Formula, Symmetry, Case, experimental value, Theory, Volume [Å^3/atom]
W18O49, P2/m, ε_biax = +0.75% in the (001) plane, unstrained W18O49 (P2/m): volume = 13.16 Å³/atom (diffraction), PET-MAD-S 1.6 (machine-learned potential), 13.3
ordered Hf0.5Ti0.5Cr2, Pmma, -, -, HSE06, 13.7
TiMo2SiC4, P3m1, -, -, PBEsol, 12.0
Zr2TiSe3Te3, P3m1, -, -, r2SCAN+rVV10, 26.9
BiCu3O6, Cmmm, -, -, BEEF-vdW, 11.8
WNb5Al2, P-4m2, -, -, PET-OMat-S (machine-learned potential), 17.3
ZnAgCr4O8, F-43m, -, -, r2SCAN+rVV10, 10.7
SnCr3, Pm-3n, -, -, r²SCAN, 13.5
SiSb2Te4, R-3m, R-3m order with 20% unlike pairs, -, rev-vdW-DF2, 29.9
GaAl2P3, P3m1, -, -, PET-OMat-S (machine-learned potential), 20.9
HgMg5STe5, Pmm2, -, -, MACE-MPA-0 (machine-learned potential), 32.9
CdSiO3, R-3, -, "CdSiO3 (P21/c): volume = 12.62 Å³/atom (293 K, diffraction)", TPSSh, 10.4